DFT results

At the PET-MAD-S 1.6 (machine-learned potential) level, ordered PbS0.5Se0.5 (R-3m, #166) (-1.5% uniaxial strain along [1-100], other dimensions held) (remark: without LO-TO splitting) shows a highest optical phonon frequency at Γ of 193 cm-1.

According to DFT-PBEsol, AlFPbS2 (P4/mmm, #123) (+4.5% shear strain between [001] and [100]) (remark: without LO-TO splitting) has a highest optical phonon frequency at Γ of 464 cm-1.

At the DFT-PBEsol level, BGaK2O4 (F-43m, #216) (at 2.5 GPa) (remark: without LO-TO splitting) shows a highest optical phonon frequency at Γ of 1051 cm-1.

At the PET-MAD-S 1.6 (machine-learned potential) level, ordered PbHf0.5Ti0.5O3 (Pmm2, #25) (-1% biaxial strain in the (001) plane) (remark: without LO-TO splitting) shows a highest optical phonon frequency at Γ of 731 cm-1.

According to GFN1-xTB (tight binding), wurtzite GaAs (P63mc) (on the lattice of AlAs) (remark: without LO-TO splitting) has a highest optical phonon frequency at Γ of 265 cm-1. In experiments on GaAs (P63mc), the highest zone-centre phonon is 267 cm⁻¹ (nanostructure, Raman scattering at room temperature).

At the MEAM (force field) level, B2 CoAl (Pm-3m) (+1.5% uniaxial strain along [001]) (remark: without LO-TO splitting) shows a highest optical phonon frequency at Γ of 303 cm-1.

At the SevenNet-l3i5 (machine-learned potential) level, TlVO3 (thallium metavanadate) (Pbcm, #57) (remark: without LO-TO splitting) shows a highest optical phonon frequency at Γ of 939 cm-1.

At the PET-OMat-S (machine-learned potential) level, Co8Nb3Ti (P-4m2, #115) (remark: without LO-TO splitting) shows a highest optical phonon frequency at Γ of 357 cm-1.

According to PET-OMat-S (machine-learned potential), Mg3Sb2 (magnesium antimonide) (P-3m1, #164) (+1% biaxial strain in the (11-20) plane, other dimensions held) (remark: without LO-TO splitting) has a highest optical phonon frequency at Γ of 233 cm-1.

At the DFT-PBEsol level, CsCl-type MgSc (-1% uniaxial strain along [110]) (remark: without LO-TO splitting) shows a highest optical phonon frequency at Γ of 268 cm-1.

At the PET-OMat-S (machine-learned potential) level, TaWCo6 (P4/mmm) (remark: without LO-TO splitting) shows a highest optical phonon frequency at Γ of 255 cm-1.

At the PET-OMAD-S+D3(BJ) (machine-learned potential) level, Al2GaN4Y (P-42m, #111) (remark: without LO-TO splitting) shows a highest optical phonon frequency at Γ of 697 cm-1.